[GGA-PBEsol] ordered Cs0.5Rb0.5InBr0.5Cl2.5 [#44]: crystal density = 3.542 g cm⁻³, mean NN distance = 2.800 Å, unit cell dimension a = 7.610 Å, b lattice parameter = 7.768 Å, lattice parameter c = 11.18 Å, average distance from the In site to its 6 nearest neighbors = 2.747 Å
[GGA-PBE] ordered Sn0.25Si0.75 [#156]: elastic stiffness coefficient c44 = 36.28 GPa, ν_VRH = 0.234, H_V (empirical estimate) = 6.649 GPa, polycrystalline P-wave velocity = 5.998 km s⁻¹, polycrystalline transverse sound velocity = 3.536 km s⁻¹, θ_D^el = 404.9 K
[PBE+U] CsZnVO4 [Pna21]: unit cell dimension a = 9.444 Å, b lattice parameter = 9.973 Å, lattice parameter c = 5.782 Å
[GGA-PBEsol] Ba2BiTaO6 [C2/m], +1% biaxial strain in the (001) plane: total energy per atom referenced to zero strain = 1.696 meV per atom, mean in-plane stress σ_∥ (positive = tensile) = 1.833 GPa
[SevenNet-0+D3(BJ) (machine-learned potential)] HfZrGeTiO8 [#82]: volume = 11 Å³ per atom
[GGA-PBEsol] ordered Au3Sn0.5Ge0.5 [#25], (001) biaxial strain, ε_∥ = -2.4%, ε_⊥ = 0: mean density of states in a window of roughly ±0.2 eV centred on E_F = 0.279 states/eV per atom, mean in-plane stress σ_∥ (positive = tensile) = -7.621 GPa
[GGA-PBEsol] TaC (tantalum(IV) carbide) [#194], starting prototype: NiAs: volume = 12 Å³ per atom; vs experiment: TaC (Fm-3m): volume = 11.04 Å³/atom (diffraction)
[GGA-PBE] Li2CO3 (dilithium carbonate) [#12]: lowest zone-center optical phonon frequency (negative if imaginary) = -129.8 cm⁻¹, average high-frequency dielectric constant = 2.581, directionally averaged long-wavelength refractive index = 1.607; vs experiment: Li2CO3 (monoclinic, C2/c): refractive index = 1.43 (at 589 nm, lower of two listed values)
[GGA-PBE] LuTiSO6 [#149]: crystal density = 5.863 g cm⁻³, mean NN distance = 1.849 Å, unit cell dimension a = 4.949 Å, lattice parameter c = 4.685 Å, average distance from the Lu site to its 6 nearest neighbors = 2.248 Å
[GGA-PBE] ordered HfSn0.5Si0.5O4 [#119], -1.5% equibiaxial strain in (001): lowest zone-center optical phonon frequency (negative if imaginary) = -36.44 cm⁻¹, average high-frequency dielectric constant = 4.309, directionally averaged long-wavelength refractive index = 2.076, birefringence Δn (n_e − n_o) = 0.121
[MACE-MPA-0 (machine-learned potential)] ordered Ge0.25Si0.75 [#5]: lowest zone-center optical phonon frequency (negative if imaginary) = 87.20 cm⁻¹
[GW (G0W0@PBEsol)] BiAsSe2Te [#160]: calculated minimum vertical band gap = 0.646 eV
[GGA-PBE] RhGe (rhodium monogermanide) [#221], strained +6.75% in shear between [110] and [001]: mean density of states in a window of roughly ±0.2 eV centred on E_F = 1.193 states/eV per atom, average v_F = 3.350 10⁵ m/s, total energy per atom referenced to zero strain = 7.704 meV per atom, shearing stress = 2.626 GPa
[PET-OMat-S (machine-learned potential)] GeSSe, two-dimensional crystal: average in-plane Young's modulus of the sheet = 59.46 N/m
[LDA] HfTaAlC (hafnium tantalum aluminum carbide) [#164] (remark: doubtful: it includes the strain energy of another functional's geometry): enthalpy of formation = -0.6 eV atom⁻¹
[MS2] orthorhombic tridymite (SiO2) [C2221] (remark: doubtful): direction-averaged hole mass m_h (harmonic mean) = 2.428 m_0
[PBE+U] Ca2MnNiO5 [Ima2]: enthalpy of formation = -2.4 eV atom⁻¹
[r²SCAN] ordered InP0.5As0.5 [#156]: calculated minimum vertical band gap = 0.447 eV
[r²SCAN] PtNiSi2 (platinum nickel silicide) [#31], pressure: 12 GPa: mean density of states in a window of roughly ±0.2 eV centred on E_F = 0.242 states/eV per atom
[PBE+D3(BJ)] ordered W0.5Mo0.5S0.5Se1.5 [#31], -1% equibiaxial strain in (010): longest W–neighbour distance in the first coordination sphere = 2.525 Å, perpendicular strain ε_⊥ along the (010) normal = 0.393 %
[GGA-PBEsol] YBiH2O4 [#6]: average distance from the Bi site to its 7 nearest neighbors = 2.442 Å
[WC] YTaO4 (yttrium orthotantalate) [#115] (remark: doubtful: it includes the strain energy of another functional's geometry): enthalpy of formation = -3.3 eV atom⁻¹; vs experiment: YTaO4 (M' monoclinic, P2/c): formation enthalpy = -2067 kJ/mol (powder, 298 K, oxide melt solution calorimetry with literature oxide enthalpies)
[SevenNet-0 (machine-learned potential)] double perovskite strontium magnesium tungstate [#87], -3.6% equibiaxial strain in (001): volume = 12 Å³ per atom
[PBE+D3] CdS (cadmium monosulfide) [#186]: volume = 25 Å³ per atom; vs experiment: CdS (F-43m): volume = 24.81 Å³/atom (diffraction)
[GGA-PBE] VWC [P3m1], on the lattice of TaWC: mean density of states in a window of roughly ±0.2 eV centred on E_F = 0.519 states/eV per atom, average v_F = 4.262 10⁵ m/s
[r²SCAN] rock-salt LaTe [Fm-3m]: calculated electronic band gap = 0.0 eV; vs experiment: band gap = 0 eV (NaCl type, a metal, no gap)
[GGA-PBEsol] CsTlI2 (cesium thallium iodide) [#164]: bulk modulus K = 13 GPa
[MACE-MPA-0+D3(BJ) (machine-learned potential)] Li2MgTa2O7 [I4/mmm]: volume = 12 Å³ per atom
[GGA-PBE] hexagonal Laves phase ScOs2: mean density of states in a window of roughly ±0.4 eV centred on E_F = 0.924 states/eV per atom
[HSE06@PBE] SrSn3O4 [Cm]: calculated minimum vertical band gap = 1.466 eV
[GGA-PBE] Li6MnCl8 (lithium manganese chloride) [#225]: crystal density = 2.271 g cm⁻³, mean NN distance = 2.559 Å, unit cell dimension a = 10.36 Å, average distance from the Mn site to its 6 nearest neighbors = 2.524 Å
[GFN1-xTB (tight binding)] 2H-WSe2 [P63/mmc]: volume = 19 Å³ per atom; vs experiment: volume = 20.15 Å³/atom (diffraction)